B11 TiCu, biaxially strained by +2.4% in the (100) plane | PET-OMAD-S (machine-learned potential) | V/N: 14.1 A^3/atom [experiment: unstrained TiCu (P4/nmm): volume 14.22 Å³/atom (diffraction)]
WMo2S4Te2 (Cm), [010] axis strained uniaxially by +2% | PET-OMat-S+D3(BJ) (machine-learned potential) | V/N: 20.0 A^3/atom
ordered AuCd0.5Zn0.5 (P4/mmm) | PBEsol | V/N: 16.8 A^3/atom
Rb2PdSe2 (Immm) | LDA | V/N: 27.5 A^3/atom
TiTe2 (P6_3mc) | r2SCAN+D3(BJ) | V/N: 27.5 A^3/atom [experiment: TiTe2 (P-3m1): volume 26.76 Å³/atom (diffraction)]
LuInV2O8 (I-4m2) | LDA+U | V/N: 12.0 A^3/atom
LiO8 (Cm), external pressure of 1.5 GPa | r2SCAN | V/N: 9.9 A^3/atom
Al5Zn (P-6m2) | PET-MAD-S 1.6 (machine-learned potential) | V/N: 15.8 A^3/atom
ordered SnS1.25Te0.75 (P3m1) | rVV10 | V/N: 27.1 A^3/atom
MnFeNiGa (F-43m), at 10 GPa | MACE-MPA-0 (machine-learned potential) | V/N: 11.5 A^3/atom
TiTaMo2 (Pmmm) | LDA | V/N: 15.5 A^3/atom
HfTe (P-6m2), at 2 GPa | HSE06 | V/N: 22.8 A^3/atom
Cu2CdSiS4 (Pc) | PET-OMat-S (machine-learned potential) | V/N: 19.6 A^3/atom [experiment: Cu2CdSiS4 (Pmn21): volume 19.24 Å³/atom (diffraction)]
ordered In0.25Ga0.25Al0.5Sb (Cm) | r2SCAN | V/N: 30.6 A^3/atom
Pb2SnSTe2 (P3m1), biaxially strained by -1.6% in the (0001) plane | PBEsol | V/N: 29.4 A^3/atom
Mo2Ru3Ir2Rh (Amm2) | r2SCAN | V/N: 14.1 A^3/atom
SrIn5Pd2 (Immm) | HSE06 | V/N: 23.7 A^3/atom
BaCaCdS3 (Cmcm) | r2SCAN | V/N: 26.1 A^3/atom
Cs2SrPb2Se4 (C2/m), biaxially strained by -1.5% in the (001) plane | PBEsol | V/N: 34.6 A^3/atom
La2NiZn (Amm2), biaxially strained by +1.5% in the (001) plane | PBEsol | V/N: 24.3 A^3/atom
FePd (I4_1/amd), biaxially strained by +0.5% in the (001) plane | OFR2 | V/N: 13.4 A^3/atom
TiPtAg (P4/nmm) | vdW-DF2 | V/N: 18.2 A^3/atom
ordered Ga0.5Al0.5BN2 (R3m), biaxially strained by +0.5% in the (0001) plane | LAK | V/N: 8.6 A^3/atom
Ta2W2MoN5 (P3m1), +1.6% uniaxial strain along [0001] | HSE06 | V/N: 10.3 A^3/atom